Formula	Symmetry	System	Theory	Remark	Result	experiment
Y$_3$As$_2$Bi	P-3m1	P-3m1 order with 33% unlike pairs	DFT-r2SCAN	-	cell length a 4.207 angstrom; lattice parameter c 10.48 angstrom; mass per unit volume 6.464 g/cm3; average nearest-neighbor distance 2.956 angstrom	-
WZr$_8$	I4/mmm	+0.5% biaxial strain in the (001) plane	DFT-PBEsol	-	average DOS within approximately ±0.2 eV of the Fermi level 1.516 states/eV per atom; strain energy 0.305 meV per atom; average in-plane stress (tensile positive) 0.527 GPa	-
PbSb2O6	P-31m	-	HSE06@PBE	-	calculated VBM–CBM gap 3.1 eV	optical gap 3.54 eV (taking the edge as indirect, at an unstated temperature, by diffuse reflectance, on a powder)
AuTa$_4$	Fmmm	+0.8% biaxial strain in the (001) plane	EAM (force field)	doubtful: it relaxed to a cell whose proportions differ from the given one's by over 8%	mean atomic volume 18 Å³ per atom	-
Cs2RbAuF6	Fm-3m	-	DFT (LDA)	doubtful: a missing or small moment may come from starting with too little spin, or none	average DOS within approximately ±0.2 eV of the Fermi level 0.993 states/eV per atom	-
COSe	R3m	at 2 GPa	HSE06+D3	doubtful	m$_e$* 1.18 mₑ	-
Fe5Pt4Ni	P4/mmm	-1.5% uniaxial strain along [001]	DFT-HSE06	-	average DOS within approximately ±0.2 eV of the Fermi level 0.357 states/eV per atom; DOS spin polarization near E$_F$ -45.22 %; maximum local spin moment 3.521 μB; stress along the uniaxial loading direction (positive for tension) -3.017 GPa	-
Zn$_6$RuIrLa$_8$	Cmmm	at 1 GPa	vdW-DF-cx	-	average DOS within approximately ±0.4 eV of the Fermi level 0.774 states/eV per atom	-
orpiment (arsenic trisulfide)	-	+1% biaxial strain in the (010) plane	rev-vdW-DF2	-	directional harmonic mean hole mass ⟨1/m$_h$*⟩⁻¹ 0.806 mₑ; strain energy 1.100 meV per atom; average in-plane stress (tensile positive) 0.825 GPa	-
Mo$_2$NbSiC$_4$	P3m1	P3m1 order with 30% unlike pairs	PET-OMat-S (machine-learned potential)	-	mean atomic volume 13 Å³ per atom	-
CaSrCsO$_6$Br	R3	-	DFT-PBEsol	doubtful	directional harmonic mean hole mass ⟨1/m$_h$*⟩⁻¹ 3.563 mₑ	-
BaSrCdLaTe4	P2/m	-	DFT-PBEsol	-	ΔE$_f$ -1.3 eV per atom	-
PuIr3B2	P6/mmm	+0.8% biaxial strain in the (0001) plane	DFT-r2SCAN	-	calculated VBM–CBM gap 0.0 eV	-
GaRu$_2$Sc$_3$	P4/mmm	+1% biaxial strain in the (001) plane	MACE-MPA-0 (machine-learned potential)	-	mean atomic volume 18 Å³ per atom	-
ordered Ge$_{1.5}$Si$_{1.5}$N$_4$	R3	-	DD-r²SCANH	-	calculated smallest direct gap 5.310 eV	-
TaWIrRh5	Amm2	-	PET-OMat-S (machine-learned potential)	-	ΔE$_f$ -0.5 eV per atom	-
V8CrTa	C2/m	-	DFT-r2SCAN	-	mass per unit volume 7.855 g/cm3; average nearest-neighbor distance 2.512 angstrom; cell length a 12.31 angstrom; unit-cell edge length b 4.260 angstrom; lattice parameter c 5.209 angstrom; interaxial angle β in the conventional cell 97.52 deg	-
Sn$_2$Au$_2$Ce	I4/mmm	-	HISS	doubtful	average DOS within approximately ±0.2 eV of the Fermi level 0.236 states/eV per atom; maximum local spin moment 1.018 μB	-
Ti$_2$PbBaO$_6$	Pmm2	-	DFT-r2SCAN	-	ΔE$_f$ -3.0 eV per atom	-
KGaGeO4	C2	-	DFT-PBEsol	-	calculated VBM–CBM gap 2.7 eV	-
Cs2RbAgF6	Fm-3m	on the lattice of Cs2RbCuF6	DFT-r2SCAN	-	average nearest-neighbor distance 2.335 angstrom; mean distance d$_{avg}$ of the 6 nearest atoms from the Ag site 2.055 angstrom	-
IrW$_4$Ti$_5$	P4/mmm	-	DFT-PBEsol	-	ΔE$_f$ -0.2 eV per atom	-
C$_4$H$_{12}$Cl$_2$PtS$_2$	P2$_1$/c	at 1.5 GPa	HSE06+D3	-	mean atomic volume 11 Å³ per atom	-
Hg3PbS2Se2	Cmm2	-	DFT-r2SCAN	-	mean atomic volume 29 Å³ per atom	-